Simulation summary

Compound & Symmetry & Case & measured & Method & Remark & Result \\
\hline
Nb2SSeTe2 & P3m1 & +1% biaxial strain in the (0001) plane & - & HISS+SOC & - & density of states within about 0.4 eV of the Fermi level 0.465 states/eV per atom \\
EuPtAl$_{2}$ & Cmcm, no. 63 & - & - & PBEsol & - & magnetic moment 1.75 μB per atom \\
boron antimonide (BSb) & P4$_{2}$/mnm, no. 136 & - & - & PBEsol+D3(BJ) & - & hole mass (harmonic mean over directions) 0.289 m_e \\
CdMg2ZnS4 & P3m1 & P3m1 order with 10% unlike pairs & - & SCAN+rVV10 & doubtful: it includes the strain energy of another functional's geometry & formation energy -1.27 eV per atom \\
manganese monogermanide (MnGe) & P6/mmm, no. 191 & ferromagnetic order & MnGe (P213): ordered moment 1.81 μB (for Mn, in a model of a helix of constant moment, at 1.8 K, by neutron diffraction, on a powder) & LDA & - & density of states within about 0.4 eV of the Fermi level 0.690 states/eV per atom; spin polarisation near the Fermi level 19.14 %; largest spin moment on one atom 2.079 μB \\
SnGeBi$_{4}$Se$_{8}$ & R3m, no. 160 & - & - & MACE-MPA-0 (machine-learned potential) & - & lowest optical phonon at the zone centre (negative if imaginary) 27.32 cm⁻¹ \\
VMnGaC & P6$_{3}$mc, no. 186 & - & - & r2SCAN+rVV10 & doubtful & volume 11.7 Å³ per atom \\
Ti$_{3}$Mo$_{5}$ & P4/mmm, no. 123 & +2.4% equibiaxial strain in (110), other strain components zero & - & HSE03 & - & density of states within about 0.2 eV of the Fermi level 1.011 states/eV per atom; energy relative to the unstrained cell 21.82 meV/atom; mean in-plane stress, positive in tension 9.069 GPa \\
NbWCu₂Al₄ & C222 & ordered, space group C222 & - & PET-OMAD-S (machine-learned potential) & - & transverse speed of sound in a polycrystal 2.940 km/s; elastic Debye temperature 401.8 K \\
VPdAu & Pmmm, no. 47 & +1% axial strain in the [001] direction & - & r2SCAN & - & longest distance from Pd to its first shell of neighbours 2.873 Å; mean transverse strain -0.325 % \\
TiS2 & P63/mmc & - & TiS2 (P-3m1): refractive index 3.79 (at 589 nm, only one index listed) & LDA & - & reflectance at 589 nm 27.40 %; refractive index at 589 nm 2.891; extinction coefficient at 589 nm 0.888; refractive index at 193 nm 1.374; extinction coefficient at 193 nm 1.817 \\
AgZn$_{5}$ & P4/mmm, no. 123 & - & - & PBEsol & - & bulk modulus 95 GPa \\
chalcopyrite zinc silicon diarsenide & - & +2.4% axial strain in the [001] direction & unstrained ZnSiAs2 (chalcopyrite, I-42d): band gap 1.74 eV (300 K) & mBJ & - & calculated band gap 1.83 eV \\
In$_{2}$Hf$_{2}$O$_{7}$ & C2/m, no. 12 & - & - & r2SCAN & - & volume 15.0 Å³ per atom \\
PtCu$_{3}$ & Pmm2, no. 25 & -3% uniaxial deformation along [010], cell otherwise fixed & - & PBEsol & doubtful & refractive index at 193 nm 1.287 \\
Pd$_{6}$SbTe$_{2}$ & I4mm, no. 107 & external pressure of 10 GPa & - & HSE06 & - & calculated band gap 0.00 eV \\
Sn3SeTe2 & P-3m1 & - & - & rev-vdW-DF2 & - & Poisson's ratio (Hill average) 0.241; longitudinal speed of sound in a polycrystal 3.648 km/s; transverse speed of sound in a polycrystal 2.129 km/s; elastic Debye temperature 224.9 K \\
TaAu$_{5}$ & Cmmm, no. 65 & - & - & LDA & - & calculated band gap 0.00 eV \\
CdSc$_{2}$SnO$_{6}$ & R3, no. 146 & - & - & PBEsol & without LO-TO splitting & highest zone-center phonon 635 cm⁻¹ \\
4H-carborundum & - & relaxed from P63mc polymorph 2 & band gap 3.26 eV (4H, below 5 K) & optB88-vdW & - & calculated band gap 2.38 eV \\
CH$_{8}$N$_{4}$O$_{4}$Te & P$\bar{1}$, no. 2 & under biaxial strain of +2% in the (100) plane & - & rVV10 & - & energy relative to the unstrained cell 0.280 meV/atom; mean in-plane stress, positive in tension 0.182 GPa \\
C$_{18}$H$_{22}$Al$_{2}$O$_{4}$Se$_{2}$ & P$\bar{1}$, no. 2 & - & - & HSE06+D3 & - & calculated band gap 4.85 eV \\
ordered In$_{0.5}$Al$_{0.5}$N & P3m1, no. 156 & - & - & PBEsol & doubtful & static dielectric constant 11.8 \\
Si$_{3}$GeSn$_{2}$ & P3m1, no. 156 & - & - & LAK & - & density of states within about 0.4 eV of the Fermi level 0.134 states/eV per atom \\
MnBPb & P2$_{1}$/m, no. 11 & - & - & r2SCAN & - & calculated band gap 0.00 eV \\
PdAuSn4 & P4/mmm & - & - & WC & - & volume 23.6 Å³ per atom \\
Pt$_{5}$PbP & P4/mmm, no. 123 & under biaxial strain of +2.4% in the (110) plane & - & SG4 & - & volume 16.6 Å³ per atom \\
HfTa$_{2}$CrC$_{4}$ & C2/m, no. 12 & - & - & WC & - & density of states within about 0.2 eV of the Fermi level 0.253 states/eV per atom; spin polarisation near the Fermi level -14.48 %; largest spin moment on one atom 2.269 μB \\
Cr$_{3}$Sn & Pm$\bar{3}$n, no. 223 & at the lattice parameters of Cr$_{3}$Al & - & PBEsol & - & bulk modulus 363 GPa \\
GaBPAs & Pmm2, no. 25 & - & - & M06-HF & - & calculated smallest direct gap 5.309 eV \\
Y$_{3}$NiAl$_{3}$Ge$_{2}$ & P$\bar{6}$2m, no. 189 & - & - & r2SCAN-L & - & density of states within about 0.2 eV of the Fermi level 0.499 states/eV per atom \\
ordered Cd$_{0.75}$Zn$_{0.25}$Te & R3m, no. 160 & - & - & mBJ & - & calculated band gap 1.75 eV \\